| crystal | space group | case | measured | functional | remark | result |
|---|---|---|---|---|---|---|
| ordered K$_{0.5}$Na$_{0.5}$C | Pnma, no. 62 | substitutional Cs impurity at the K site ($\mathrm{Cs_{K}}$), 1 in 8 | - | PBEsol+D3(BJ) | - | calculated widest gap near the Fermi level 3.827 eV; calculated gap between filled and empty levels 3.827 eV |
| In3AlP3Sb | Cm | - | - | DD-RSH-CAM | - | calculated widest gap near the Fermi level 1.043 eV; calculated gap between filled and empty levels 1.043 eV |
| Ca2Al2O5 | Ima2 | P substituting for O (site 3 of 3), 1 in 20 | - | HSE06 | - | calculated widest gap near the Fermi level 2.516 eV; calculated gap between filled and empty levels 1.702 eV; net spin moment of the cell 1 μB; largest spin moment on one atom 0.387 μB |
| Zn2SSe | Pm | neutral S vacancy (site 2 of 4), 32-atom cell | - | HSE06 | - | calculated widest gap near the Fermi level 1.997 eV; calculated gap between filled and empty levels 1.997 eV |
| MgGe$_{2}$O$_{5}$ | C2/c, no. 15 | substitutional Sb impurity at the Ge site ($\mathrm{Sb_{Ge}}$) (4-fold site), 1 in 8 | - | HSE06 | - | calculated widest gap near the Fermi level 2.142 eV; calculated gap between filled and empty levels 0.911 eV; net spin moment of the cell 1 μB; largest spin moment on one atom 0.195 μB |
| InGaBAs3 | P1 | - | - | r2SCAN | - | calculated widest gap near the Fermi level 0.209 eV; calculated gap between filled and empty levels 0.209 eV |
| K5HBr4 | I4/mmm | Rb replacing K (next to 6 Br), 1 out of 15 | - | r2SCAN | - | calculated widest gap near the Fermi level 3.661 eV; calculated gap between filled and empty levels 3.661 eV |
| KNa$_{2}$YI$_{6}$ | R3, no. 146 | - | - | HSE06 | - | calculated widest gap near the Fermi level 4.515 eV; calculated gap between filled and empty levels 4.515 eV |
| Zn$_{7}$S$_{4}$Se$_{3}$ | R3m, no. 160 | substitutional As impurity at the Se site ($\mathrm{As_{Se}}$) (site 1 of 3), 1 in 9 | - | r2SCAN | - | calculated widest gap near the Fermi level 1.667 eV; calculated gap between filled and empty levels 0.000 eV |
| BaAgTeF | P4/nmm, no. 129 | substitutional Cd impurity at the Ag site ($\mathrm{Cd_{Ag}}$), 25% Cd | - | r2SCAN | doubtful: the moment doesn't fit the electron count, so bands are partly filled on this k-mesh | calculated widest gap near the Fermi level 1.455 eV; calculated gap between filled and empty levels 0.000 eV |
| La4Ti3O12 | R-3 | S substituting for O (4-fold site), 1 in 24 | undoped La4Ti3O12 (R-3): band gap = 3.95 eV (powder, diffuse reflectance onset) | HSE06 | - | calculated widest gap near the Fermi level 3.387 eV; calculated gap between filled and empty levels 3.387 eV |
| MgZrTiO5 | Cm | - | - | HSE06 | - | calculated widest gap near the Fermi level 4.714 eV; calculated gap between filled and empty levels 4.714 eV |